Simulation summary

| Formula | Symmetry | Theory | V/N [Å^3/atom] | experimental value |
|---|---|---|---|---|
| Ga₂Ni₃Sb₂ | C2/m, No. 12 | MACE-MPA-0 (machine-learned potential) | 17 | - |
| ordered AlAs₀.₂₅P₀.₇₅ | P4̄3m, No. 215 | PET-MAD-S 1.6+D3(BJ) (machine-learned potential) | 21 | - |
| Ba₃NAs | Pm3̄m, No. 221 | DFT-r2SCAN | 32 | - |
| palladium(II) selenide | P6₃/mmc, No. 194 | DFT-PBEsol | 18 | PdSe (P42/mbc): volume 19.50 Å³/atom (153 K, diffraction) |